Calculated properties

* Hf2 N4 Ti1 Zr1 in P-1, S_{N} (next to 3 Hf, 1 Ti and 2 Zr), site fraction 1/16: AM05 (remark: doubtful: it includes the strain energy of another functional's geometry) substitution energy E_sub 2.97 eV
* TaNbP2 in Pc, (010) surface, 9.4 Å film: r2SCAN average nearest-neighbor distance 2.474 Å, film thickness measured between the outermost atomic centers 8.389 Å, shortest nearest-neighbor distance 2.383 Å
* N5 Sc4 Y1 in I4/m: PBE formation enthalpy -1.84 eV atom⁻¹
* ilmenite cadmium metastannate, (11-20) surface, 8.2 Å thick film: r2SCAN average nearest-neighbor distance 2.059 Å, film thickness measured between the outermost atomic centers 7.341 Å, shortest nearest-neighbor distance 1.983 Å
* 2H-tungsten diselenide in P63/mmc, As_{Se}, +4.5% biaxial strain in the (0001) plane, 1/16 doping: mBJ computed largest gap near E_F 0.336 eV, computed gap between the highest occupied and lowest unoccupied levels 0.000 eV; vs measured: undoped WSe2 (2H, P63/mmc): band gap = 1.2 eV
* Cd3 S1 Se2 in Cmc21, (010) surface, 3.7 Å thick film: PBEsol E_surf 0.28 J/m²
* Pt1 S2 Se2 Sn1 in P2/m, neutral V_{Sn}, 24-atom host supercell: PBE (remark: doubtful: the moment doesn't fit the electron count, so bands are partly filled on this k-mesh) total spin moment per cell 0.852 μB, largest local spin magnetic moment μ_spin 0.090 μB
* KO4Br in I41/a, (001) surface, 6.5 Å film: PBEsol average nearest-neighbor distance 1.843 Å, film thickness measured between the outermost atomic centers 5.168 Å
* Bi2MnAlO6 in R3: PBEsol (remark: doubtful: the cell and its end members may not have kept one structure) formation energy referenced to the R3c phases of BiAlO3 and BiMnO3 46.71 meV per atom
* Ca6 Li1 N2 Na1 in P-6m2: PBE+D3(BJ) (remark: doubtful: it includes the strain energy of another functional's geometry) formation enthalpy -0.44 eV atom⁻¹
* Ge3 Si2 Sn1 in P3m1, (11-20) surface, hydrogen-terminated film, 4.0 Å thick: PBEsol electron affinity 3.00 eV
* Mo1 Ru1 V2 in Fm-3m: r2SCAN density of electronic states g(E) within roughly 0.4 eV on either side of the Fermi level 0.587 states/eV per atom